Calculated properties

With DFT-HSE06, we obtain for RbCrF6 in R-3, no. 148 a maximum local spin moment of 0.899 μ_B. Calculations on Cd2MnI5Cl in Cm, no. 8 (-1.5% uniaxial strain along [100]) with MVS yield a maximum local spin moment of 4.509 μ_B. In experiments on NiWO4 (P2/c), the ordered moment is 2.25 μB (single crystal, for Ni, single-crystal neutron diffraction). Calculations on NiWO4 in P-1, no. 2 with HISS (remark: not the ground state) yield a maximum local spin moment of 1.782 μ_B. Calculations on CrSbF6 in R-3 with rev-vdW-DF2+U yield a maximum local spin moment of 2.890 μ_B. As measured, unstrained NiO (rhombohedral, R-3m) has an ordered moment of 2 μB (for Ni, neutron diffraction). Calculations on NiO in R-3m, no. 166 (-1.5% uniaxial strain along [11-20]) with WC+U yield a maximum local spin moment of 1.728 μ_B. With DFT-PBEsol, we obtain for Fr2MnI6 in Fm-3m, no. 225 a maximum local spin moment of 3.206 μ_B, a Voigt-Reuss-Hill Poisson ratio ν_VRH of 0.283, a polycrystalline longitudinal elastic wave velocity v_l of 1.683 km s⁻¹, a transverse sound velocity v_t of the polycrystalline aggregate of 0.927 km s⁻¹ and a Debye temperature (elastic) of 89.77 K. With DFT (LDA), we obtain for CoGa2Se4 in I-42m, no. 121 (-0.75% biaxial strain in the (001) plane) a maximum local spin moment of 2.026 μ_B. When CrF3 (R-3c) is measured, the ordered moment is 3 μB (for Cr, 4.2 K). Calculations on CrF3 in R-3c with DFT-r2SCAN yield a maximum local spin moment of 2.565 μ_B.